With HSE06@PBE, we obtain for 2H-MoSSe (P6_3mc) ((0001)-plane biaxial strain: -1%) a calculated band gap of 1.3 eV. When MoSSe (P3m1) is measured, the band gap is 1.96 eV (film, 1 layer, 13 K, scanning tunnelling spectroscopy).